DFT results

Q: What does SevenNet-0 (machine-learned potential) give for RuIrGeSi (110) in P4mm (10.3 Å film)?
A: The surface energy is 1.0 J/m2.

Q: What does PBE+D3(BJ) give for a sheet of ZrSSe in P3m1 (5 layers)?
A: The mean nearest-neighbor separation is 2.600 Å, the out-of-plane distance between the outermost atoms is 26.63 Å and the average spacing between neighboring layers is 5.893 Å.

Q: What does PBE+D3(BJ) give for ordered Bi2Te1.5Se1.5 in R-3m?
A: The volumetric mass density is 7.854 g/cm³, the mean nearest-neighbor separation is 3.004 Å, the unit-cell edge length a is 4.271 Å, the c lattice constant is 58.45 Å, the mean separation ⟨d⟩ between tellurium and its 3 closest neighbors is 3.101 Å and the mean separation ⟨d⟩ between selenium and its 3 closest neighbors is 2.956 Å.

Task: estimate the optB88-vdW result for Pb substituting for Sc in ScTiN2 in P4/mmm (1 in 8).
Answer: electronic density of states near the Fermi level (within about 0.4 eV) 0.337 states/eV per atom

Q: What does PBE+D3(BJ) give for Sn substituting for Sb (site 4 of 6) in Sb2STe2 in P1 (1 in 12)?
A: The unit-cell edge length a is 4.111 Å, the lattice constant b is 10.12 Å, the c lattice constant is 10.97 Å, the mean nearest-neighbor distance dNN of the dopant site is 2.680 Å and the volumetric strain based on volume per atom is -0.631 %.

Q: What does DFT-PBEsol give for Ga3Al2As2Sb3 (010) in Cm (4.2 Å film)?
A: The conduction band minimum below the vacuum level is 3.8 eV.

Q: What does DFT-PBEsol give for BaTaSbO6 in P312?
A: The εs is 13.

Task: estimate the DFT-r2SCAN result for the (110) surface of Ru2FePb in Fm-3m (4.4 Å film) (remark: doubtful).
Answer: work function 4.2 eV

Task: estimate the DFT-PBEsol result for the (11-20) surface of NaBiTe2 in R-3m (9.0 Å film) (remark: doubtful: it includes the strain energy of another functional's geometry).
Answer: surface energy 0.4 J/m2

Q: What does DFT-PBEsol give for TiSi (010) in Cmmm (10.3 Å film)?
A: The electronic density of states near the Fermi level (within about 0.2 eV) is 0.716 states/eV per atom.

Q: What does PET-MAD-S 1.6+D3(BJ) (machine-learned potential) give for AgBF4 in Cmcm?
A: The E_form is -2.5 eV per atom.

Task: estimate the DFT-PBEsol result for RhCo (10-10) in P63/mmc (4.5 Å film).
Answer: electronic density of states near the Fermi level (within about 0.2 eV) 1.332 states/eV per atom, spin polarization near the Fermi level -28.93 % and maximum spin magnetic moment on a single atom 1.861 Bohr magnetons

Task: estimate the DFT-PBEsol result for BaIn2SiGe (100) in I4mm (4.6 Å film).
Answer: surface energy 0.6 J/m2

Task: estimate the revPBE+D3(BJ) result for hexagonal diamond Sn (0001) in P63/mmc (11.4 Å film, hydrogen-capped).
Answer: conduction band minimum below the vacuum level 4.2 eV

Q: What does PBE+D3(BJ) give for monoclinic GaTe in C2/m?
A: The atomic volume is 30 Å3/atom.
As measured, it has a volume of 29.94 Å³/atom (diffraction).

Task: estimate the DFT-r2SCAN result for In substituting for Sn in SnSi5Ge6 in P3m1 (1 in 4).
Answer: unit-cell edge length a 3.960 Å, c lattice constant 19.83 Å, average distance from the impurity site to the 4 nearest atoms 2.557 Å and volumetric strain based on volume per atom -0.352 %